Computed values

Calculations on LiBa4Ta3O12 (P63mc) with PBE0 yield a calculated lowest direct bandgap of 5.49 eV.
Calculations on KAsSe2 (Cc) (on the r2SCAN+rVV10 structure) with HSE06 with spin-orbit coupling yield a calculated lowest direct bandgap of 2.33 eV.
With HSEsol, we obtain for SrB<sub>4</sub>O<sub>7</sub> (Pmn2<sub>1</sub>, No. 31) a calculated lowest direct bandgap of 9.57 eV.
Calculations on Heusler Ru2TiSn (Fm-3m) with PBE0 yield a calculated lowest direct bandgap of 1.30 eV.
Calculations on Pr2Te4O11 (C2/c) (on the r2SCAN structure) with CAM-B3LYP (remark: 4f levels left out) yield a calculated lowest direct bandgap of 7.88 eV.
Calculations on MnSO4 (Cmcm) with hybrid DFT (HSE06) yield a calculated lowest direct bandgap of 6.15 eV.
Calculations on YCd4O(BO3)3 (Cm) (on the r2SCAN structure) with PBEsol-1/2 yield a calculated lowest direct bandgap of 4.86 eV.
In the lab, BiTeI (P-3m1) shows a band gap of 0.38 eV. Calculations on BiTeI (P3m1) (on the r2SCAN+rVV10 structure) with r2SCAN0 yield a calculated lowest direct bandgap of 2.46 eV.
With CAM-B3LYP, we obtain for CsNbB2O6 (Pmn21) (on the r2SCAN structure) a calculated lowest direct bandgap of 8.30 eV.
Calculations on KAg<sub>2</sub>SbS<sub>3</sub> (P-1, No. 2) with HSE06, corrected for spin-orbit coupling yield a calculated lowest direct bandgap of 2.67 eV.
When In(OH)3 (Im-3) is measured, the band gap is 5.15 eV. Calculations on In(OH)<sub>3</sub> (R-3, No. 148) with revPBE+D3 yield a calculated lowest direct bandgap of 3.04 eV.
In experiments on Tb4GaSbS9 (Aea2), the band gap is 2.44 eV (orthorhombic). Calculations on Tb<sub>4</sub>GaSbS<sub>9</sub> (Aea2, No. 41) with PBE0 (remark: 4f levels left out) yield a calculated lowest direct bandgap of 3.86 eV.
Calculations on KY(TeO3)2 (Pnma) with r2SCAN+rVV10, corrected for spin-orbit coupling yield a calculated lowest direct bandgap of 3.25 eV.
With PBE0, we obtain for scheelite CaWO<sub>4</sub> (on the r2SCAN structure) a calculated lowest direct bandgap of 6.48 eV.
Calculations on rock-salt CaTe with B3LYP yield a calculated lowest direct bandgap of 4.06 eV.
Calculations on cesium silver indium chloride double perovskite (Fm-3m) with RPBE yield a calculated lowest direct bandgap of 1.36 eV.
When SrTa2O6 (Pnma) is measured, the band gap is 4.4 eV (orthorhombic). With revPBE+D3, we obtain for SrTa2O6 (Pnma) a calculated lowest direct bandgap of 3.44 eV.
With r2SCAN0, we obtain for SnP<sub>2</sub>S<sub>6</sub> (R3, No. 146) (on the r2SCAN+rVV10 structure) a calculated lowest direct bandgap of 3.25 eV.
Calculations on La<sub>3</sub>CuO<sub>2</sub>S<sub>3</sub> (Pnma, No. 62) (on the r2SCAN structure) with HISS yield a calculated lowest direct bandgap of 2.17 eV.
With DFT (r2SCAN), we obtain for defect chalcopyrite ZnGa<sub>2</sub>S<sub>4</sub> a calculated lowest direct bandgap of 2.91 eV.
With DD-RSH-CAM with spin-orbit coupling, we obtain for Cs<sub>2</sub>Sb (Pnma, No. 62) (on the r2SCAN+rVV10 structure) a calculated lowest direct bandgap of 1.19 eV.
Calculations on Bi<sub>2</sub>Ge<sub>3</sub>O<sub>9</sub> (P6<sub>3</sub>/m, No. 176) with HSEsol yield a calculated lowest direct bandgap of 4.56 eV.
Experiment gives NaSbS2 (alloy, Fm-3m) a smallest direct gap of 2.0 eV (film, optical absorption). Calculations on monoclinic NaSbS<sub>2</sub> (C2/c, No. 15) (on the r2SCAN structure) with B3LYP yield a calculated lowest direct bandgap of 2.07 eV.
Calculations on Cs<sub>2</sub>AgVS<sub>4</sub> (Fddd, No. 70) with r2SCAN+D3 yield a calculated lowest direct bandgap of 1.79 eV.
Calculations on NaInTe<sub>2</sub> (I4/mcm, No. 140) with B3LYP yield a calculated lowest direct bandgap of 1.93 eV.
As measured, InBr (Cmcm) has a smallest direct gap of 2.33 eV (2 K, polarised reflection). With HSE06+D3, we obtain for InBr (Cmcm, No. 63) a calculated lowest direct bandgap of 1.61 eV.
Experimentally, SrBi2Nb2O9 (Cmc21) has a band gap of 3.43 eV (orthorhombic). Calculations on ferroelectric SrBi<sub>2</sub>Nb<sub>2</sub>O<sub>9</sub> (on the r2SCAN structure) with r2SCAN0 yield a calculated lowest direct bandgap of 4.65 eV.
As measured, IrS2 (Pnma) has an optical gap of 0.9 eV (orthorhombic, polycrystal, p-type). With r2SCANh, we obtain for IrS<sub>2</sub> (Pnma, No. 62) a calculated lowest direct bandgap of 1.34 eV.
With HSE06 with spin-orbit coupling, we obtain for Ba<sub>2</sub>InSbSe<sub>5</sub> (Cmc2<sub>1</sub>, No. 36) (on the r2SCAN+rVV10 structure) a calculated lowest direct bandgap of 1.97 eV.
With r2SCAN0, we obtain for BiO(IO3) (Pca21) (on the r2SCAN+rVV10 structure) a calculated lowest direct bandgap of 4.80 eV.
Experimentally, Ga2S3 (Cc) has a band gap of 3.2 eV. With HSEsol, we obtain for monoclinic Ga<sub>2</sub>S<sub>3</sub> a calculated lowest direct bandgap of 2.95 eV.
With B3LYP, we obtain for half-Heusler TiPtSn a calculated lowest direct bandgap of 2.50 eV.